In5GaP6 (P-4m2); PET-MAD-S 1.6+D3(BJ) (machine-learned potential); atomic volume: 24.4 Å3/atom
Bi4Sb2Te9 (C2/m), +1.5% biaxial strain in the (001) plane; PBE+D3(BJ); atomic volume: 33.4 Å3/atom
TiWN2 (P3m1); DFT (r2SCAN); atomic volume: 11.8 Å3/atom
LiCoAl2 (Fm-3m); DFT-PBE; atomic volume: 12.6 Å3/atom
Sn5Mg3O8 (P4mm); rev-vdW-DF2; atomic volume: 17.7 Å3/atom
AuAg2Cu2In7 (P2), -3% isotropic strain within the (001) plane; DFT-PBEsol; atomic volume: 19.4 Å3/atom
ordered Sn0.25Si0.75 (P-4m2), -1.5% isotropic strain within the (001) plane; DFT-PBE; atomic volume: 23.4 Å3/atom
In3SbP2 (I-4m2); DFT-PBE; atomic volume: 29.6 Å3/atom
NiAgAl2 (R3m), +1.5% isotropic strain within the (0001) plane; MACE-MPA-0 (machine-learned potential); atomic volume: 15.3 Å3/atom
PdSb4 (Ccce); r²SCAN+rVV10; atomic volume: 25.0 Å3/atom
SiGe3 (P3m1); GFN1-xTB (tight binding); atomic volume: 23.7 Å3/atom
NiSi2 (P-3m1); MACE-MPA-0 (machine-learned potential); atomic volume: 12.8 Å3/atom; vs lab value: NiSi2 (Fm-3m): volume 13.17 Å³/atom (diffraction)